Computed values

formula  space group  case  theory  volume [Å³ per atom]  experimental value
InGaS2  R3m  -  r²SCAN+D3(BJ)  23.7  -
C15 CaAl2  No. 227  -  r2SCAN  21.2  volume 21.49 Å³/atom (diffraction)
PdAu2Al2Sb  No. 115  -  LDA  19.4  -
KAgV2O6  No. 15  -  PBE+U  16.1  -
TaNb4N5  No. 187  biaxial ε∥ = -2.4%, (11-20) plane  r2SCAN  10.5  -
Pb3S2Te  No. 65  -  LDA  27.7  -
Mn2RhCo  Fm-3m  -  PBEsol  12.3  -
Ni3Sn2Bi2  No. 8  at 9 GPa  SevenNet-0 (machine-learned potential)  18.1  -
hcp Ta  P63/mmc  -  PBE  18.7  Ta (P-421m): volume 18.41 Å³/atom (diffraction)
W2SeTe3  P-3m1  at 1 GPa  PBE+D3(BJ)  22.5  -
HfZrTi2Si4  No. 6  biaxial ε∥ = +2%, (010) plane  SevenNet-l3i5 (machine-learned potential)  16.6  -
Li4CuNiO4  Aea2  -  PBE+U  10.0  -
InGaP2  P3m1  +1.2% biaxial strain in the (0001) plane  PBEsol  23.1  -
zinc blende GaSb  -  uniaxially strained by -1.6% along [001]  PBE  30.1  -
TaP  P63/mmc  -  MACE-MPA-0 (machine-learned potential)  15.3  -
Fe9PtPd2  No. 123  biaxial ε∥ = -0.5%, (001) plane  EAM (force field)  12.4  -